At the SCAN level, YAl3O6 (space group R3) (on the lattice of InAl3O6) shows a calculated energy gap of 6.1 eV.

According to HSE06@PBE, BeCd4Se2Te3 (space group Cm) (-2% uniaxial strain along [001]) has a calculated energy gap of 1.4 eV.

At the GW (G0W0@PBE) level, HfSSe (space group P3m1) (-0.75% uniaxial strain along [1-100]) shows a calculated energy gap of 1.2 eV.

According to rev-vdW-DF2, TiMoSi4 (space group Amm2) has a calculated energy gap of 0.0 eV.

According to PBE, AuCu2 (space group P-3m1) has a calculated energy gap of 0.0 eV.

At the revPBE level, Pb6O (space group P-31c) (-2% biaxial strain in the (0001) plane) shows a calculated energy gap of 0.0 eV.

At the PBE level, Ge2S3Se (space group P3m1) (at 1 GPa) shows a calculated energy gap of 0.0 eV.

At the PBEsol level, Fe3GaO6 (space group R3) (+0.5% biaxial strain in the (0001) plane) shows a calculated energy gap of 0.7 eV.

At the PBEsol level, InGa2P3 (space group I-4m2) shows a calculated energy gap of 1.1 eV.

According to HSE03, InGa3P4 (space group P3m1) has a calculated energy gap of 1.3 eV.

According to PBEsol, Hf4TaC5 (space group R-3m) (-1% biaxial strain in the (10-10) plane) has a calculated energy gap of 0.0 eV.

At the PBE+D3(BJ) level, CaHBr (space group P4/nmm) (+2% biaxial strain in the (001) plane) shows a calculated energy gap of 3.7 eV.

At the HSE06@PBE level, MgZn3O4 (space group P3m1) (-3% uniaxial strain along [0001], other dimensions held) shows a calculated energy gap of 3.0 eV. Experiment gives Mg0.25Zn0.75O (alloy, wurtzite, P63mc) a band gap of 3.8 eV (film, 300 K, optical absorption).

At the PBE level, Na2In2GeS6 (space group Cc) (+2.25% uniaxial strain along [100]) shows a calculated energy gap of 2.2 eV. In the lab, unstrained Na2In2GeS6 (Cc) shows a band gap of 3.17 eV (powder, 298 K, UV-vis diffuse reflectance).

At the HSE06@PBE level, LaYAl2O6 (space group P4/mmm) shows a calculated energy gap of 4.9 eV.

At the WC level, Cd2ZnS3 (space group P3m1) shows a calculated energy gap of 1.1 eV.

According to vdW-DF, WMoS4 (space group P-6m2) (+2.4% biaxial strain in the (0001) plane, other dimensions held) has a calculated energy gap of 0.5 eV. In experiments on unstrained WMoS4 (alloy, P63/mmc), the band gap is 1.4 eV (photoluminescence at ambient conditions).

According to revPBE, LuYTa2O8 (space group C2) (on the lattice of LaYTa2O8) has a calculated energy gap of 4.1 eV.

At the B3LYP level, SiS2 (space group P42/nmc) (on the lattice of GeS2) shows a calculated energy gap of 3.0 eV.

According to BLYP, W6RuPt (space group P4/mmm) has a calculated energy gap of 0.0 eV.

At the r²SCAN+D3(BJ) level, AuBr (space group P42/ncm) (+0.8% biaxial strain in the (001) plane) shows a calculated energy gap of 1.9 eV.

At the r²SCAN level, Nb2CSi (space group Pmmn) (at 16 GPa) shows a calculated energy gap of 0.0 eV.

At the rev-vdW-DF2 level, MoO3 (space group Cmcm) (-1.6% biaxial strain in the (010) plane) (remark: doubtful: the gap is so narrow that the bands may be crossed or inverted) shows a calculated energy gap of 0.1 eV. In experiments on unstrained MoO3 (α, orthorhombic), the band gap is 3.0 eV (bulk, approximate value).

At the LDA level, Pb2ZrTiO6 (space group P4/mmm) shows a calculated energy gap of 2.2 eV.

According to HSE06@PBE, GeSi5N8 (space group Pm) (-1% uniaxial strain along [010]) has a calculated energy gap of 5.6 eV.

At the PBEsol level, TaSiCSn (space group P3m1) (at 20 GPa) shows a calculated energy gap of 0.0 eV.

At the PBEsol level, Li2InAlS4 (space group I-4) shows a calculated energy gap of 2.9 eV.

At the rev-vdW-DF2 level, a two-dimensional (2D) nanosheet of GaSbTe3 (remark: doubtful: the gap is so narrow that the bands may be crossed or inverted) shows a calculated energy gap of 0.1 eV.

According to GW (G0W0@PBE), stishovite (SiO2) (space group P42/mnm) (+1.5% shear strain between [110] and [001]) has a calculated energy gap of 7.9 eV. In experiments on unstrained SiO2 (P42/mnm), the optical gap is 8.75 eV (single crystal, 290 K, optical absorption threshold).

According to WC, InAlN2 (space group I-42d) (+3.6% biaxial strain in the (001) plane) has a calculated energy gap of 1.2 eV. Measurements on Al0.5In0.5N (alloy, wurtzite, P63mc) find an optical gap of 2.56 eV (film, sputtered on sapphire, degenerate n-type 10^20-10^21 cm-3, Burstein-Moss shifted).

At the LDA level, Pb6Sn2Se3Te5 (space group Amm2) (-0.5% biaxial strain in the (001) plane) shows a calculated energy gap of 0.0 eV.

According to HSE06@PBE, cubic BaZrO3 (-2.25% biaxial strain in the (001) plane) has a calculated energy gap of 5.0 eV. Experimentally, unstrained BaZrO3 (cubic perovskite, Pm-3m) has a band gap of 5.3 eV.